r2SCAN predicts that Zn2PbMgSe2S2 in Cm has a computed band gap of 1.46 eV. HSE06 gives SnPd2Ag3 in C2 (at p = 2.5 GPa) a density of states within about 0.2 eV of the Fermi level of 0.278 states/eV per atom. r2SCAN gives CsAgS3 in C2/c (+1% biaxial strain in the (001) plane) (remark: doubtful) a hole mass (harmonic mean over directions) of 2.007 m_e. PBEsol gives Ti3Pd5 in P4/mmm (at 15 GPa) a density of states within about 0.2 eV of the Fermi level of 0.627 states/eV per atom. PBEsol gives In4Bi2SeS in I-4m2 a formation energy of -0.21 eV per atom. r2SCAN+rVV10 predicts that GaTaZrC in P3m1 has a density of states within about 0.4 eV of the Fermi level of 0.307 states/eV per atom. PET-MAD-S 1.6 (machine-learned potential) gives BiSn2Au4Sb in Cccm a volume of 23.7 Å³ per atom. mBJ gives TiZn2Ag4GeSe8 in C2 a computed smallest direct gap of 1.679 eV. Measurements on unstrained Ti3C2Si (P63/mmc) find a volume of 11.89 Å³/atom (diffraction). r2SCAN predicts that Ti3C2Si in P63/mmc (+2% biaxial strain in the (10-10) plane) has a volume of 12.4 Å³ per atom. HSE06+D3(BJ) predicts that C20H12N4S4 in C2/c (at p = 2 GPa) has a computed smallest direct gap of 1.802 eV. r2SCAN+D3(BJ) predicts that BiCdI in P2_1/m (remark: without LO-TO splitting) has a highest zone-center phonon of 163 cm⁻¹. MS2 predicts that ZrPbSi2O7 in C2 (remark: doubtful: it includes the strain energy of another functional's geometry) has a formation energy of -2.80 eV per atom. r2SCAN+rVV10 gives NTe in Cmcm (relaxed from Cmcm) (remark: doubtful: two programs disagree under rev-vdW-DF2) a formation energy of 0.81 eV per atom. r2SCAN gives IrMoTiO9 in P4mm (remark: doubtful) a spin polarisation near the Fermi level of 52.93 %. r2SCAN gives In3PtNi in P2/m a formation energy of -0.39 eV per atom. PET-OMAD-S (machine-learned potential) gives AlSc2CSn in P4/mmm a lowest optical phonon at the zone centre (negative if imaginary) of 117.0 cm⁻¹. optB86b-vdW predicts that V6Cr2Mo3In in Immm (at 12 GPa) has a density of states within about 0.4 eV of the Fermi level of 0.794 states/eV per atom. rev-vdW-DF2 gives Pt3PdS8 in R-3m an electron effective mass of 0.34 electron masses. PBEsol gives MgSrO2 in Cmcm (remark: without LO-TO splitting) a highest zone-center phonon of 663 cm⁻¹. r2SCAN+rVV10 gives Pd2ZrSb in P6_3/mmc a density of states within about 0.2 eV of the Fermi level of 0.570 states/eV per atom. HSE06 gives Hg2Cd2Te3S in P1 (uniaxial [001] strain of -3%, laterally clamped) a computed smallest direct gap of 0.758 eV, an energy relative to the unstrained cell of 5.397 meV/atom and a uniaxial stress, positive in tension of -1.703 GPa. r2SCAN predicts that Ta4W5 in P-3m1 has a volume of 16.7 Å³ per atom. LAK gives WFe2AuN in P4/mmm (on the lattice of CrFe2AuN) a computed band gap of 0.00 eV. PBEsol gives CuZnCa2Ba2 in Pm (in the unit cell of Ba2Ca2ZnCd) a density of states within about 0.2 eV of the Fermi level of 1.077 states/eV per atom.